lead hafnate (PbHfO$_3$) (R3m)
functional: r2SCAN+rVV10
V/N: 14.1 A^3/atom
measured: PbHfO3 (Pbam): volume = 13.97 Å³/atom (diffraction)

Ti$_8$Mo$_2$NiPd (I4/mmm)
functional: r2SCAN+rVV10
density of electronic states g(E) within roughly 0.4 eV on either side of the Fermi level: 1.258 states/eV per atom